DFT results

compound, symmetry, case, functional, computed E_g (direct) [eV], observed
ordered GaAs0.4Sb0.6, -, "thin (100)-oriented layer, thickness ≈ 8 Å, indexed as {110} in the underlying cubic cell, P substituted for the outermost As", HSE, 1.417, -
PbBr2, "R-3m, #166", "isolated sheet, N = 3 layers", HSE06@PBE, 3.491, "bulk PbBr2 (Pnma): band gap = 4.1 eV (8 K, two-photon excitation spectroscopy)"
ordered W0.5Mo0.5Te2, "Pmma, #51", "isolated sheet, N = 2 layers", optB88-vdW, 1.019, -
ordered Cd0.25Mg0.75O, "Cm, #8", -, HSE06@PBE, 3.248, -
MgCdTe2, R3m, "(11-20) surface, 9.3 Å film", HSE, 2.631, -
geikielite (MgTiO3), R-3, -, HSE03, 5.053, band gap = 3.7 eV (298 K)
(010) InGa2Al3As6 surface, "Cm, #8", film thickness 6.1 Å, WC, 0.426, -
(0001) Y2O3 surface, "R-3c, #167", film thickness 5.1 Å, GGA-PBE, 2.385, bulk Y2O3 (Ia-3): band gap = 5.6 eV (approximate value)